Computed values

SrMgAl4 (No. 191), uniaxial [11-20] strain of -2% by SCAN (remark: doubtful: the k-mesh, or the interpolation on it, may be too coarse) => elastic strain energy 0.871 meV per atom, applied uniaxial stress (σ > 0 for tension) -1.433 GPa
RbMg4Sb3 (R-3m) by DFT-PBEsol => volume 30.9 Å³/atom
Hf4GaPbAs6 (No. 121) by PET-OMat-S (machine-learned potential) => bulk modulus 102 GPa
VTaNb (No. 107) by DFT-PBEsol => mass density 11.19 g cm⁻³, ⟨dNN⟩ 2.712 Å, a 3.166 Å, lattice parameter c 9.618 Å, average distance from the V site to its 14 nearest neighbors 2.923 Å
YRhAuAg (No. 47) by DFT (r2SCAN) => electron-phonon interaction constant lambda 0.075, mean free path of electrons at 300 K 57.01 nm
ordered In0.5Al0.5P0.25Sb0.75 (No. 115) by DFT (r2SCAN) => a 4.387 Å, lattice parameter c 12.41 Å, mass density 4.726 g cm⁻³, ⟨dNN⟩ 2.646 Å
LaCo2B2 (No. 139), pressurized to 3 GPa by DFT (r2SCAN) => volume 12.9 Å³/atom
ordered Cs0.5Rb2.5AuBr2 (No. 12) by hybrid DFT (HSE06) => calculated minimum direct energy gap 3.753 eV
ordered CuIn0.5Al0.5S2 (No. 121), uniaxial [001] strain of -3% by PET-OMAD-S (machine-learned potential) => softest optical mode frequency at q = 0 (negative if unstable) 68.82 1/cm
ordered In0.2Al0.8As0.8Sb0.2 (No. 119) by DFT-PBEsol => formation energy from the elements -0.30 eV atom⁻¹
InGa5P3Sb3 (No. 156) by PBEsol+D3(BJ) => calculated bandgap energy 0.00 eV
LiBaSrO6I (No. 146) by CAM-B3LYP => calculated minimum direct energy gap 7.339 eV
Al4P3Sb (I-42m) by PET-OMat-S (machine-learned potential) => formation energy from the elements -0.47 eV atom⁻¹
Cs2O8IBr (I-4m2), +0.5% biaxial strain in the (001) plane by r2SCAN+D3(BJ)-ATM => volume 21.0 Å³/atom
EuNiZnAl2 (No. 107) by DFT-PBEsol => speed of sound (shear waves, polycrystal) 2.394 km s⁻¹, θD from elastic constants 305.2 K
K2ZnSnTe4 (No. 121) by DFT (r2SCAN) => volume 33.8 Å³/atom
ordered In0.75Al0.25Sb (No. 115) by PET-OMat-S (machine-learned potential) => formation energy from the elements -0.11 eV atom⁻¹
RuGa2 (No. 70), pressurized to 1.5 GPa by hybrid DFT (HSE06) => maximum distance from Ru to its first-shell neighbors 2.732 Å, relative change in volume ΔV/V0 -0.810 %
ordered Hg0.2Cd0.8S0.2Se0.8 (No. 160) by PET-OMAD-S (machine-learned potential) (remark: without LO-TO splitting) => maximum zone-center phonon frequency (no LO-TO splitting) 271 1/cm
behierite (BTaO4) by PET-MAD-S 1.6 (machine-learned potential) => volume 8.8 Å³/atom; vs expt.: volume 8.82 Å³/atom (diffraction)
Zr2Ge (No. 140) by TM => formation energy from the elements -0.87 eV atom⁻¹
ScIn4N5 (I-4m2) by DFT-PBEsol => softest optical mode frequency at q = 0 (negative if unstable) 74.75 1/cm
LiCu2BiS4 (No. 121), (001) biaxial strain, ε = +1.5% by hybrid DFT (HSE06) (remark: doubtful) => calculated bandgap energy 0.26 eV
orthorhombic silicon disulfide (No. 72), uniaxial [100] strain of +3% by optPBE-vdW => elastic strain energy 0.338 meV per atom, applied uniaxial stress (σ > 0 for tension) 0.177 GPa